Compound, Symmetry, System, Theory, Remark, Result, experimental value
Rb2SnCd2Te4, C2/m, -, PET-OMAD-S (machine-learned potential), -, V/N 35.1 Å3/atom, -
NiRhSi4, P4/mmm, -, PET-OMAD-S (machine-learned potential), -, V/N 13.9 Å3/atom, -
Mg2Sc2Pt3, R-3m, -, OFR2, doubtful: it includes the strain energy of another functional's geometry, E_f -1.01 eV per atom, -
MgZn₂O₃, I4̄m2, -, GGA-PBEsol, -, theoretical band gap E_g 1.41 eV, "MgZn2O3 (alloy, P63mc): band gap 3.99 eV (film, optical transmission)"
Cd₂Hg₅Te₇, R3m, on the lattice of Mg2Hg5Te7, HSE06, -, theoretical band gap E_g 0.23 eV, -
Ba2AlNbO6, Fm-3m, +2% uniaxial strain along [111], GGA-PBEsol, -, "strain energy 4.659 meV per atom; σ (uniaxial, tension positive) 5.915 GPa", -
Rb2CuAuO4, Amm2, -, HSE06, -, lattice constant c 12.08 Å; crystallographic density D_x 4.895 g/cc; mean nearest-neighbour distance 2.092 Å, -
monoclinic Cu₂SiS₃, -, +5.4% shear strain between [010] and [100], r²SCAN, -, strain energy 6.787 meV per atom; shear stress τ 2.297 GPa, -
Sc₄GaN₅, C2/m, -, GGA-PBEsol, -, hole effective mass (harmonic mean over directions) 0.439 mₑ, -
Li₃AgAu₂At₆, P31m, -, r²SCAN, -, m_e* 0.10 mₑ, -
TaCr₂N, Cmmm, -, HSE06, -, V/N 11.4 Å3/atom, -
La₂Mn₂O₃Te₂, I4/mmm, on the lattice of La2Mn2O3Se2, LAK, -, largest on-site spin moment 4.277 Bohr magnetons, -
Zr₃CN₂, Cm, -, PET-OMAD-S (machine-learned potential), -, incompressibility 207 GPa, -
Nb₄ZrS₉Te, P3m1, -, LDA, -, electronic DOS in a window of about ±0.4 eV centered on the Fermi energy 0.516 states/eV per atom, -
AuAsTe4, C2/m, at 1.5 GPa, GGA-PBEsol, -, lowest ω_opt(Γ) (< 0 if imaginary) 50.22 cm^-1, -
SrAuIn2Ge, I4mm, -, r²SCAN, -, basal-plane resistivity due to electron-phonon scattering at 300 K 13.52 μΩ-cm; phonon-limited resistivity along the c axis at 300 K 45.27 μΩ-cm; λ_e-ph 0.314; electron mean free path (EMFP) at 300 K 14.54 nm, -
LaRuIrB₂, I4̄m2, on the lattice of LaRuCoB2, HSE12s, -, electronic DOS in a window of about ±0.2 eV centered on the Fermi energy 0.185 states/eV per atom, -
Zr₄Si₂CN, P3̄m1, -, r²SCAN, -, lowest ω_opt(Γ) (< 0 if imaginary) 86.10 cm^-1, -
Mn₂PtNi₉, P3̄m1, -, GGA-PBEsol, -, V/N 11.1 Å3/atom, -
TiTaSb, I4/mmm, +5.4% shear strain between [001] and [110], SevenNet-0 (machine-learned potential), -, strain energy -0.132 meV per atom; shear stress τ 0.079 GPa, -
HfNbTiN₃, P312, -, LDA, doubtful: it includes the strain energy of another functional's geometry, E_f -1.89 eV per atom, -
Ta4Ge3Sn, Pm, -, HISS+SOC, -, electronic DOS in a window of about ±0.2 eV centered on the Fermi energy 0.397 states/eV per atom, -
BiSbSe₂Te, P2₁/m, at 2 GPa, r2SCAN+D3(BJ), -, maximum distance from Sb to its first-shell neighbors 2.755 Å; volume strain ε_V -5.271 %, -
RhCu₂, P3̄m1, -, r²SCAN, -, cell parameter a 2.619 Å; lattice constant c 6.270 Å; crystallographic density D_x 10.26 g/cc; mean nearest-neighbour distance 2.542 Å, -
Be₃Cu₅S₆Se₂, P3m1, -, r²SCAN, -, V/N 16.8 Å3/atom, -
Ca₃Ga₂As₄, C2/c, -, r²SCAN, -, lowest ω_opt(Γ) (< 0 if imaginary) 65.14 cm^-1, -
Ta₄GeC₂P, P6̄m2, -, HSE06, -, theoretical band gap E_g 0.00 eV, -
NiCuAg₂, C2/m, -, LDA, -, net magnetization 0.00 μB per atom, -
ZrPdAgSn, F4̄3m, -, HSE06, -, electronic DOS in a window of about ±0.2 eV centered on the Fermi energy 0.310 states/eV per atom; average Fermi velocity 7.558 10⁵ m/s; Hill shear modulus 23.86 GPa; modulus of elasticity (Hill average) 67.54 GPa; elastic stiffness constant C11 137.3 GPa; elastic stiffness constant C12 131.2 GPa, -
GeSiO₄, Cmmm, -, PBEsol0, -, theoretical band gap E_g 5.95 eV, -
ZrCu₆Al, P4/mmm, -, r²SCAN, -, crystallographic density D_x 7.764 g/cc; mean nearest-neighbour distance 2.566 Å; average Cu-site bond length (12 nearest neighbors) 2.680 Å, -
L12 Ag₃Mg, Pm3̄m, -, GGA-PBEsol, without LO-TO splitting, maximum zone-center phonon frequency (no LO-TO splitting) 227 cm^-1, -